We ran rVV10 on Hf$_3$S$_4$Te$_2$ (P$\bar{3}$m1) and found that its lattice constant a is 3.769 Å, its lattice constant c is 18.63 Å, its density is 6.658 g/cm³ and its mean distance to the nearest neighbour is 2.647 Å.

When intermetallic Ti$_2$WRh (P4/mmm) is calculated with DFT (r2SCAN), the lattice constant a is 3.109 Å, the lattice constant c is 6.318 Å, the density is 10.40 g/cm³ and the mean distance to the nearest neighbour is 2.706 Å.

We ran DFT (r2SCAN) on ZnAlPSe (R3m) and found that its lattice constant a is 3.924 Å, its lattice constant c is 19.34 Å, its density is 3.909 g/cm³ and its mean distance to the nearest neighbour is 2.371 Å.

We ran DFT (r2SCAN) on the scandium copper indium oxide ScCu$_3$In$_2$O$_6$ (P$\bar{3}$m1) and found that its lattice constant a is 3.275 Å, its lattice constant c is 17.23 Å, its density is 5.820 g/cm³ and its mean distance to the nearest neighbour is 1.908 Å.

When hexagonal mercuric oxide is calculated with HSE06+D3, the lattice constant a is 3.673 Å, the lattice constant c is 8.850 Å and the density is 10.44 g/cm³. In experiments on it, a = 3.577, c = 8.681 Å (trigonal) and the density is 11.14 g/cm³ (trigonal).

When RuGa2 (Fddd) (at 3 GPa) is calculated with hybrid DFT (HSE06), the lattice constant a is 4.698 Å, the lattice constant b is 8.111 Å, the lattice constant c is 8.645 Å, the density is 9.700 g/cm³, the mean distance to the nearest neighbour is 2.544 Å and the shortest distance from Ru to its first shell of neighbours is 2.544 Å. Experiment gives RuGa2 (orthorhombic TiSi2 type, Fddd) a = 8.19, c = 8.712 Å (ceramic, powder XRD, on the paper's own axes).

When Ga$_2$SeTe$_2$ (Imm2) (under an applied pressure of 2 GPa) is calculated with DFT (r2SCAN), the lattice constant a is 4.085 Å, the lattice constant b is 12.05 Å, the lattice constant c is 5.760 Å, the density is 5.545 g/cm³, the mean distance to the nearest neighbour is 2.456 Å and the shortest distance from Te to its first shell of neighbours is 2.623 Å.

We ran DFT (r2SCAN) on beta-TaNO (P2$_1$/c) and found that its lattice constant a is 4.971 Å, its lattice constant b is 5.035 Å, its lattice constant c is 5.186 Å, its density is 10.95 g/cm³, its mean distance to the nearest neighbour is 2.022 Å and its β of the conventional cell is 99.64 °. In the lab, TaNO (P21/c) shows a = 4.967, b = 5.035, c = 5.183 Å (baddeleyite (monoclinic), 300 K, powder XRD, on the paper's own axes).

We ran rVV10 on CuBrCl (P2/m) and found that its lattice constant a is 6.784 Å, its lattice constant b is 3.436 Å, its lattice constant c is 6.848 Å, its density is 4.183 g/cm³, its mean distance to the nearest neighbour is 2.382 Å and its mean distance from Cu to its 4 nearest neighbours is 2.382 Å.

We ran r²SCAN+D3(BJ) on Hf2SnSSe5 (P3m1) and found that its lattice constant a is 3.753 Å, its lattice constant c is 18.54 Å, its density is 6.625 g/cm³ and its mean distance to the nearest neighbour is 2.652 Å.

We ran DFT (r2SCAN) on monoclinic HgSc2Se2Te2 (C2) (under biaxial strain of +3% in the (001) plane) and found that its lattice constant a is 8.938 Å, its lattice constant b is 12.58 Å, its lattice constant c is 6.111 Å, its density is 4.781 g/cm³, its mean distance to the nearest neighbour is 2.669 Å and its shortest distance from Te to its first shell of neighbours is 2.803 Å.

We ran DFT (r2SCAN) on InAl$_2$BN$_4$ (P$\bar{4}$2m) (under an applied pressure of 5 GPa) and found that its lattice constant a is 4.350 Å, its lattice constant c is 4.239 Å, its density is 4.878 g/cm³, its mean distance to the nearest neighbour is 1.764 Å, its shortest distance from Al to its first shell of neighbours is 1.898 Å and its longest distance from Al to its first shell of neighbours is 1.898 Å.

When bismuth oxytelluride (Bi$_2$O$_2$Te) (I4/mmm) is calculated with DFT (r2SCAN), the lattice constant a is 3.989 Å, the lattice constant c is 12.79 Å, the density is 9.425 g/cm³, the mean distance to the nearest neighbour is 2.561 Å, the shortest distance from O to its first shell of neighbours is 2.341 Å and the longest distance from O to its first shell of neighbours is 2.341 Å. Measurements on it find a = 3.98, c = 12.7 Å (tetragonal layered).

When ordered GaSb$_{0.75}$P$_{0.25}$ (P$\bar{4}$3m) (-3% uniaxial strain parallel to [111]) is calculated with DFT (r2SCAN), the lattice constant a is 5.927 Å, the density is 5.389 g/cm³, the mean distance to the nearest neighbour is 2.484 Å, the shortest distance from Sb to its first shell of neighbours is 2.593 Å, the longest distance from Sb to its first shell of neighbours is 2.629 Å and the mean transverse strain is 0.607 %.

We ran DFT (r2SCAN) on intermetallic Mg$_2$ScPd (F$\bar{4}$3m) and found that its lattice constant a is 6.700 Å, its density is 4.416 g/cm³ and its mean distance to the nearest neighbour is 2.901 Å.

When aluminum monotelluride (AlTe) (R3m) is calculated with r²SCAN+D3(BJ), the lattice constant a is 4.077 Å, the lattice constant c is 26.04 Å, the density is 4.108 g/cm³, the mean distance to the nearest neighbour is 2.613 Å, the shortest distance from Al to its first shell of neighbours is 2.554 Å and the longest distance from Al to its first shell of neighbours is 2.672 Å.